DFT results

intermetallic Ta5Cr (P-3m1); BEEF-vdW; DOS within ~0.2 eV of EF: 1.224 states/eV per atom
Sc2LiAgS4 (Ima2); MS2; harmonic average of the effective mass of holes over crystal directions: 0.702 m_e
AgAuCdSiS4 (I-4); r2SCAN; ρ: 5.402 g cm⁻³; nearest-neighbor distance averaged over all atoms: 2.290 Å; unit cell dimension a: 5.572 Å; average of the 4 shortest interatomic distances from the Au site: 2.508 Å
intermetallic Rh2AgCu3 (P4/mmm); r2SCAN; compression modulus: 172 GPa
full-Heusler MnPd2Sn; PBEsol; c12: 149.5 GPa; c44: 75.51 GPa; maximum local spin moment: 3.846 μ_B; Hill-averaged Poisson ratio: 0.408; vs lab value: ordered moment = 4.2 μB (for Mn)
BaAgAlF6 (P312); PBEsol; compression modulus: 57 GPa
ScAl2SiNO (R-3m); PBEsol; average volume per atom: 13.4 Å³ per atom
cubic TiS2 (Fd-3m), -2.4% uniaxial strain along [001], other dimensions held; ωB97X; calculated direct gap Eg,dir: 4.120 eV
Ta3CoNi2Si3 (P3m1); r2SCAN; ρ: 9.903 g cm⁻³; nearest-neighbor distance averaged over all atoms: 2.374 Å; unit cell dimension a: 3.831 Å; cell length c: 10.60 Å; average of the 10 shortest interatomic distances from the Ta site: 2.776 Å
Ni5GeS2 (I4/mmm); PBEsol+DMFT; highest long-lived on-site d-electron moment in the paramagnetic (PM) phase: 0.100 μ_B; maximum instantaneous local moment of a d shell: 1.036 μ_B; mass enhancement m*/m: 1.375
intermetallic LaAg2Pb2 (I4/mmm); SCAN+rVV10; average volume per atom: 25.7 Å³ per atom
intermetallic Hf2Ni4ZnAl (P-3m1); PBEsol; average volume per atom: 13.9 Å³ per atom
intermetallic TaNbIr10 (C2/m); r2SCAN; ρ: 20.73 g cm⁻³; nearest-neighbor distance averaged over all atoms: 2.712 Å; unit cell dimension a: 7.770 Å; unit cell dimension b: 7.783 Å; cell length c: 6.133 Å; lattice parameter β (conventional cell): 108.5 °
indium vanadium oxide (In3VO7) (R3m), biaxially strained by -2% in the (0001) plane; LDA; calculated energy band gap: 2.45 eV
intermetallic AgRu (P4/mmm); PBEsol; reflectance (589 nm): 71.91 %; refractive index at a wavelength of 589 nm: 2.320; optical extinction coefficient at a wavelength of 589 nm: 4.692; refractive index at a wavelength of 193 nm: 1.089; optical extinction coefficient at a wavelength of 193 nm: 1.768
Pb2CaB6O12 (R-3); HSE06; average volume per atom: 12.6 Å³ per atom
MgTa2Pt4Zn (R-3m), on the lattice of MgHf2Pt4Zn; r2SCAN (remark: doubtful: a control may not isolate what it is meant to, or may not be quite as described); DOS within ~0.2 eV of EF: 0.546 states/eV per atom
cobalt boride (Co2B) (I4/mcm), in the ferromagnetic phase; r2SCAN; DOS within ~0.4 eV of EF: 0.648 states/eV per atom; spin polarisation near the Fermi level: -60.95 %; maximum local spin moment: 1.442 μ_B; vs lab value: Co2B (tetragonal I4/mcm): ordered moment = 0.76 μB (for Co, magnetization)
Sc4SeS2 (R-3m); rVV10; compression modulus: 81 GPa
anatase TiO2 (I41/amd), +1.5% shear strain between [001] and [110]; GFN1-xTB (tight binding) (remark: doubtful); harmonic average of the effective mass of holes over crystal directions: 1.212 m_e; vs lab value: unstrained TiO2 (anatase, I41/amd): hole mass = 0.8 m_e
intermetallic Y3Hg4Al2 (C2/m), in the Y3Zn4Al2 lattice; HISS; DOS within ~0.2 eV of EF: 0.367 states/eV per atom
cesium mercury phosphide (CsHg2P) (I41/amd); MACE-MPA-0 (machine-learned potential) (remark: doubtful: it relaxed to a cell whose proportions differ from the given one's by over 8%); lowest optical-branch frequency at the BZ center (negative for an imaginary mode): -129.0 1/cm
Cs2NaSbO4 (I-4); HSE06; electron effective mass m*: 0.44 m_e
intermetallic Y2Ga3 (Cmcm); rMS-RPBEl (remark: doubtful: it includes the strain energy of another functional's geometry); E_f: -0.72 eV/atom